When tetragonal CuPN2 (213) (space group I-42d) is calculated with r2SCAN+rVV10 (remark: may be polar), the surface energy is 1.89 J/m2.

When gamma-CuBr (space group F-43m) is calculated with r2SCAN+rVV10, the volume is 22.1 Å³/atom. In experiments on it, the volume is 23.09 Å³/atom (diffraction).

We ran r2SCAN+U on barium hexaferrite (BaFe12O19) and found that its density is 5.26 g/cm³ and its energy above competing phases is 0 meV/atom. As measured, it has a density of 5.28 g/cm³ (magnetoplumbite, M, 298 K, X-ray).

When Li5Fe4Si6O20 (space group P1) is calculated with r2SCAN+U (remark: the magnetic order is undecided), the largest atomic moment is 3.92 μB, the magnetisation is 0.25 T and the lead of parallel spins over the best other order is -7 meV per magnetic atom.

When Ca2CuZn2P3 (space group P63/mmc) is calculated with a photovoltaic cell's simulation (drift-diffusion, with HSE06's gap and AMSET on r2SCAN's bands), the cell efficiency under the laser at 405 nm is 10.7 %, the fill factor under the laser at 405 nm is 71 %, the short-circuit current per watt under the laser at 405 nm is 326 mA/W and the open-circuit voltage under the laser at 405 nm is 0.46 V.

When tetragonal Ba2CuO2Se (space group P4/mmm) is calculated with r2SCAN, the shear modulus is 40.2 GPa and the Young's modulus is 101 GPa.

We ran r2SCAN+rVV10 on orthorhombic TmNiSn (201) (space group Pnma) (without spin polarization) and found that its surface energy is 1.59 J/m2.

We ran r2SCAN+U on orthorhombic Ba2CeMnO5 (space group Imma) and found that its calculated least direct gap is 1.58 eV.

When Li2SnSiS4 (space group I-42m) is calculated with r2SCAN+rVV10, the formation energy is -1.01 eV/atom.

When YAlO3 (space group Pnma) is calculated with r2SCAN, the bulk modulus is 210 GPa. Measurements on it find a bulk modulus of 192 GPa.

When orthorhombic Nb4AlC2 (space group Cmcm) is calculated with derived from our DFT code (r2SCAN) and from the RPA on formation and cohesion (on r2SCAN's orbitals), the disagreement between the RPA's formation energy and the functional's is 0.001 eV per atom.

When tetragonal Ru4Pt3 (space group I4/mmm) is calculated with the RPA on formation and cohesion (on r2SCAN's orbitals), the cohesive energy by the RPA is 6.18 eV per atom and the formation energy by the RPA is -0.03 eV per atom.

When orthorhombic La2Ni (space group Pnma) is calculated with the RPA on formation and cohesion (on r2SCAN's orbitals), the formation energy by the RPA is -0.12 eV per atom.

We ran HSE06 fit to orders, Monte Carlo on rhombohedral NiPtF6 (space group R-3) and found that its Curie temperature by the fit to orders in HSE06 is 7 K. Experimentally, it has a Curie temperature of 8 K.

We ran r2SCAN on monoclinic LaBi2O4Cl (space group P2_1/c) and found that its bulk modulus is 61 GPa.

When C2H6Te2 (space group C2/c) is calculated with r2SCAN+D4, the volume is 14.2 Å³/atom.

We ran r2SCAN on the (0001) surface of Mn3Nb6O11 (space group P-3m1) and found that its work function is 3.93 eV.

When Fe7Ga (space group I4/mmm) is calculated with r2SCAN, the volume is 11.9 Å³/atom.

We ran r2SCAN on YIr2P (space group I41/amd) and found that its net magnetic moment is 0.00 μB/atom.

When rhombohedral Li6CuGa2 (space group R-3m) is calculated with derived from VASP (r2SCAN) and from the RPA on formation and cohesion (on r2SCAN's orbitals), the disagreement between the RPA's formation energy and the functional's is 0.007 eV per atom.

We ran PBEsol on orthorhombic Sm2FeGe4 (001) (space group Amm2) and found that its surface energy is 1.05 J/m2.

We ran HSE06 on monoclinic ScGa7N8 (space group Cm) and found that its calculated band gap is 3.38 eV.

We ran the RPA on a reaction (on r2SCAN's orbitals) on orthorhombic IrSbS (space group Pca2_1) and found that its energy given off on taking up O2 by the RPA is 3.52 eV per molecule.

We ran r2SCAN+rVV10 on orthorhombic Ba4Ti3O10 (space group Fmm2) and found that its shear modulus is 60 GPa and its Young's modulus is 153 GPa.

We ran PBEsol+DMFT at 600 K with a fixed double counting, paramagnetic on orthorhombic MgCoGa (space group Imma) and found that its paramagnet's gap by DMFT is 0.0 eV, its mass enhancement by DMFT is 2.00, its electronic heat capacity coefficient γ by DMFT, per formula unit is 20.0 mJ/(mol K²), its largest instantaneous local moment along one axis by DMFT is 1.44 μB and its paramagnet's largest lasting local moment along one axis by DMFT is 0.56 μB.

We ran r2SCAN on tetragonal Fe6GaSi (space group P4/mmm) and found that its largest atomic moment is 2.72 μB, its magnetisation is 1.80 T, its size of the spin polarisation at Fermi level is 37 % and its lead of parallel spins over the best other order is 117 meV per magnetic atom.

We ran r2SCAN on tetragonal MnSn2 (110) (space group I4/mcm) and found that its surface energy is 0.68 J/m2.

When tetragonal Nb3Ge (110) (space group P4_2/n) is calculated with r2SCAN, the surface energy is 1.89 J/m2.

We ran HSE06 fit to orders, Monte Carlo on bunsenite (NiO) (transition: Néel) and found that its Néel temperature by the fit to orders in HSE06 is 317 K. Experiment gives it a Néel temperature of 523 K.

When orthorhombic LiSb3O4Cl2 (space group Amm2) is calculated with derived from diffusion Monte Carlo on cohesion (with LDA's fixed nodes) and from the RPA on formation and cohesion (on r2SCAN's orbitals), the shortfall of the RPA's cohesive energy is 0.14 eV per atom.

We ran r2SCAN+rVV10 on orthorhombic Sr3TiO5 (space group Pmmn) (without spin polarization) and found that its formation energy is -3.25 eV/atom.

We ran r2SCAN on tetragonal Ba2Ta5O9 (space group P4/mmm) and found that its formation energy is -2.83 eV/atom.